According to SevenNet-0 (machine-learned potential), BaTl2Se2O8 [R-3m] has a cell volume per atom of 18 Å³/atom.
According to PET-MAD-S 1.6 (machine-learned potential), Li3LaAs2 [#164] has a cell volume per atom of 19 Å³/atom.
At the r2SCAN+rVV10 level, MgSn2Zn3O6 [#99] shows a cell volume per atom of 15 Å³/atom.
According to GFN1-xTB (tight binding), zincblende Si0.5Sn0.5 has a cell volume per atom of 27 Å³/atom.
According to PET-OMAD-S (machine-learned potential), CaIrO3-type MgGeO3 (-1% biaxial strain in the (100) plane) has a cell volume per atom of 9 Å³/atom. When unstrained MgGeO3 (C2/c) is measured, the volume is 10.88 Å³/atom (293 K, diffraction).
According to PET-OMat-S (machine-learned potential), Ti2Ir2Co2MgGa [#115] has a cell volume per atom of 14 Å³/atom.
At the MACE-MPA-0 (machine-learned potential) level, Al2VCr2N5 [R3m] shows a cell volume per atom of 9 Å³/atom.
At the OFR2 level, Mg7Tl [#187] shows a cell volume per atom of 22 Å³/atom.
According to DFT-HSE06, AuAgS4 [P2/c] (+3% biaxial strain in the (001) plane) has a cell volume per atom of 22 Å³/atom.
At the BEEF-vdW level, Al4NPAs2 [P-4m2] shows a cell volume per atom of 19 Å³/atom.
At the DFT (LDA) level, C14H10B2Cl4O4 [P-1] shows a cell volume per atom of 11 Å³/atom.
According to DFT-r2SCAN, YLuCr2O8 [I-4m2] (no spin) has a cell volume per atom of 13 Å³/atom.